DFT results

When monoclinic gallium oxide is calculated with rVV10, the lattice constant a is 12.475 Å, the lattice constant b is 3.101 Å, the lattice constant c is 5.904 Å and the cell angle β is 103.71 degrees. In experiments on it, a = 4.982, c = 13.433 Å (298 K, on the paper's own axes).
When full-Heusler SnZrNi2 is calculated with PBE, the lattice constant a is 6.315 Å. Measurements on it find a = 6.276 Å (diffraction).
When chalcopyrite CdSnAs2 (I-42d) is calculated with BEEF-vdW, the lattice constant a is 6.269 Å and the lattice constant c is 12.268 Å. In experiments on it, a = 6.092 Å (chalcopyrite, X-ray diffraction).
We ran HSE06 on D023 HfAl3 (I4/mmm) and found that its lattice constant a is 3.976 Å and its lattice constant c is 17.117 Å. When HfAl3 (I4/mmm) is measured, a = 3.89 Å (TiAl3 type (DO22), high-temperature form).
We ran r²SCAN+D3 on CASN (CaAlSiN3) (No. 9) and found that its lattice constant a is 9.817 Å, its lattice constant b is 5.629 Å, its lattice constant c is 5.023 Å and its cell angle β is 90.14 degrees.
We ran HSE06 on calcium iodide (CaI2) (No. 164) and found that its lattice constant a is 4.538 Å and its lattice constant c is 7.721 Å. Experimentally, it has a = 4.48 Å (CdI2 type).
When 1T-iron(II) iodide is calculated with HSE06, the lattice constant a is 4.083 Å and the lattice constant c is 7.540 Å. In experiments on it, a = 4.04, c = 6.74 Å (CdI2 type).
When double perovskite cesium sodium bismuth chloride is calculated with r²SCAN, the lattice constant a is 10.883 Å. In experiments on it, a = 10.843 Å (298 K, diffraction).
When La5Ge3 (No. 193) is calculated with PBEsol, the lattice constant a is 8.930 Å and the lattice constant c is 6.749 Å. Experimentally, it has a = 8.941, c = 6.878 Å.
When Ag2Gd (No. 139) is calculated with rev-vdW-DF2, the lattice constant a is 3.744 Å and the lattice constant c is 9.284 Å. As measured, it has a = 3.726 Å (C11 type).
When YMnO3 (P63cm) is calculated with vdW-DF3-opt2, the lattice constant a is 6.090 Å and the lattice constant c is 11.468 Å. As measured, it has a = 6.13, c = 11.4 Å (hexagonal, 298 K).
We ran r²SCAN0 on honeycomb lithium iridate and found that its lattice constant a is 5.149 Å, its lattice constant b is 8.788 Å, its lattice constant c is 5.066 Å and its cell angle β is 110.13 degrees. When Li2IrO3 (C2/m) is measured, a = 5.17, b = 8.937, c = 5.123 Å (powder XRD, on the paper's own axes).
We ran BLYP on wurtzite-stannite CdLi2GeS4 and found that its lattice constant a is 7.980 Å, its lattice constant b is 6.994 Å and its lattice constant c is 6.563 Å. In the lab, it shows a = 7.737, b = 6.85, c = 6.369 Å (single crystal, 295 K, single-crystal X-ray diffraction, on the paper's own axes).
When C15 Pt2La is calculated with HSE06, the lattice constant a is 7.810 Å. As measured, it has a = 7.781 Å (diffraction).
We ran PBE+U on V4Ag11KO16 (No. 61) and found that its lattice constant a is 10.408 Å, its lattice constant b is 17.406 Å and its lattice constant c is 10.767 Å.
We ran r²SCANh on strontium gallate (SrGa2O4) (No. 14) and found that its lattice constant a is 8.371 Å, its lattice constant b is 8.973 Å, its lattice constant c is 10.666 Å and its cell angle β is 94.01 degrees.
When rhombohedral sulfur is calculated with PBEsol, the lattice constant a is 10.417 Å and the lattice constant c is 4.386 Å. When it is measured, a = 10.766, c = 4.225 Å (rhombohedral S6 (cyclo-S6), single crystal, 183 K, X-ray diffraction).
When B2 RhHf is calculated with optB88-vdW, the lattice constant a is 3.261 Å. Experimentally, RhHf (Pm-3m) has a = 3.227 Å (CsCl type, X-ray diffraction).
We ran rVV10 on Cs2Sb (No. 62) and found that its lattice constant a is 16.195 Å, its lattice constant b is 6.372 Å and its lattice constant c is 11.248 Å. Measurements on it find a = 15.985, b = 6.319, c = 10.995 Å (diffraction, on the paper's own axes).
We ran PBEsol on orthorhombic sodium tetrafluoroborate and found that its lattice constant a is 6.876 Å, its lattice constant b is 6.179 Å and its lattice constant c is 6.886 Å. Experimentally, NaBF4 (Cmcm) has a = 6.837, b = 6.262, c = 6.792 Å (diffraction, on the paper's own axes).
We ran r²SCAN0 on perovskite rubidium manganese fluoride (No. 221) and found that its lattice constant a is 4.213 Å. Experimentally, it has a = 4.24 Å (cubic perovskite, 300 K, X-ray diffraction).
When β-cesium sulfate is calculated with optB88-vdW, the lattice constant a is 8.234 Å, the lattice constant b is 6.231 Å and the lattice constant c is 10.904 Å. When it is measured, a = 8.218, b = 6.244, c = 10.916 Å (diffraction, on the paper's own axes).
We ran optB86b-vdW on zincblende gallium nitride (No. 216) and found that its lattice constant a is 4.528 Å. When GaN (F-43m) is measured, a = 4.5 Å (zincblende, 298 K).
We ran OFR2 on sulvanite copper niobium sulfide and found that its lattice constant a is 5.437 Å. Experiment gives it a = 5.5 Å (X-ray diffraction).
We ran MS2 on antimony tetroxide (SbO2) (No. 33) and found that its lattice constant a is 5.470 Å, its lattice constant b is 4.848 Å and its lattice constant c is 11.843 Å. Experiment gives SbO2 (Pna21) a = 5.436, b = 4.81, c = 11.76 Å (diffraction, on the paper's own axes).
We ran rev-vdW-DF2 on PdGd (No. 63) and found that its lattice constant a is 3.755 Å, its lattice constant b is 10.659 Å and its lattice constant c is 4.531 Å. Experiment gives it a = 3.736, b = 10.55, c = 4.548 Å (diffraction, on the paper's own axes).
We ran PBEsol on Ga3Co (No. 136) and found that its lattice constant a is 6.168 Å and its lattice constant c is 6.362 Å. Measurements on Ga3Co (P42/mnm) find a = 6.26, c = 6.26 Å (diffraction).
We ran PBE on orthoferrite ytterbium ferrite (No. 62) and found that its lattice constant a is 5.488 Å, its lattice constant b is 7.483 Å and its lattice constant c is 5.238 Å. Measurements on YbFeO3 (Pnma) find a = 5.557, b = 7.57, c = 5.233 Å (diffraction, on the paper's own axes).
When orthoferrite SmFeO3 (Pnma) is calculated with PBE+U, the lattice constant a is 5.691 Å, the lattice constant b is 7.785 Å and the lattice constant c is 5.422 Å. When it is measured, a = 5.595, b = 7.707, c = 5.399 Å (powder XRD, on the paper's own axes).
We ran vdW-DF2 on beta-selenium tetrachloride and found that its lattice constant a is 16.754 Å, its lattice constant b is 10.232 Å, its lattice constant c is 15.073 Å and its cell angle β is 116.78 degrees.
We ran r²SCAN+rVV10 on MgAl2O4 spinel (Fd-3m) and found that its lattice constant a is 8.070 Å. Experimentally, it has a = 8.08 Å.
When Hg3Bi2S2Cl8 (No. 12) is calculated with HSE06+D3, the lattice constant a is 12.942 Å, the lattice constant b is 7.380 Å, the lattice constant c is 9.209 Å and the cell angle β is 117.25 degrees. In the lab, it shows a = 12.938, b = 7.383, c = 9.261 Å (on the paper's own axes).